Within HSE06+D3(BJ), C18H12Br4 (P-1) (at 6 GPa) is found to have a calculated band gap of 1.8 eV.
RhAg3Pd2 (P4/mmm) was studied in r2SCAN meta-GGA, where its calculated density equals 11.12 g/cm^3, its average nearest-neighbour interatomic distance equals 2.769 Å, its lattice constant a equals 2.769 Å, its cell length c equals 12.45 Å and its mean Ag-site bond distance (CN = 12) equals 2.825 Å.
Within OFR2, Cd2ZnTe3 (Immm) (remark: doubtful: it includes the strain energy of another functional's geometry) is found to have an E_f of -0.3 eV atom⁻¹.
SnSi8C (R3m) was studied in r2SCAN meta-GGA, where its E_f equals 0.3 eV atom⁻¹.
MoZn (I4/mmm) (+2% (100) biaxial strain) was studied in PET-OMAD-S (machine-learned potential), where its elastic strain energy equals 10.43 meV/atom and its mean in-plane stress (negative in compression) equals 5.498 GPa.
Within MGGAC, SiAs (R3m) (in the unit cell of SiP) is found to have a calculated band gap of 0.7 eV. Experimentally, unstrained SiAs (C2/m) has a band gap of 1.45 eV (powder, diffuse reflectance).
Fe3InSn2 (P6/mmm) was studied in SCAN (remark: not the ground state), where its E_f equals 0.0 eV atom⁻¹.
Within SevenNet-l3i5 (machine-learned potential), Ta2SnS6 (P-1) (remark: doubtful: it includes the strain energy of another functional's geometry) is found to have a ΔE relative to the C2/m configuration of 13.76 meV/atom.